Simulation summary

According to HSE06, tetragonal Cr4W2GeSi (P4/mmm) has a calculated band gap of 0.00 eV.
According to r2SCAN, chlorine replacing sulfur (site 1 of 2) in tetragonal Y4CS3 (I4/mmm) (1 in 12) has a density of states within about 0.4 eV of the Fermi level of 0.308 states/eV per atom.
At the AK13 level, triclinic copper(II) tungstate (remark: not the ground state) shows a largest spin moment on one atom of 0.672 μB. Measurements on CuWO4 (P-1) find an ordered moment of 0.67 μB (triclinic cuproscheelite, for Cu).
According to r2SCAN+rVV10, bismuth replacing selenium (site 1 of 5) in monoclinic ordered GeS0.125Se0.875 (Cm) (1 in 14) has a substitution energy of 2.01 eV.
According to PBEsol, cubic Laves phase Co2Nb has a density of states within about 0.4 eV of the Fermi level of 1.512 states/eV per atom.
According to PBEsol, tetragonal ZrYGe (I4/mmm) has a lowest optical phonon at the zone centre (negative if imaginary) of 97.82 cm⁻¹.
According to PBEsol, tetragonal AgCeAs2 (100) (P4/nmm) (4.0 Å film) has a surface energy of 1.17 J/m2.
According to SCAN+rVV10, monoclinic Sn2Pt3SeS9 (Cm) (remark: doubtful) has a hole mass (harmonic mean over directions) of 1.036 m_e.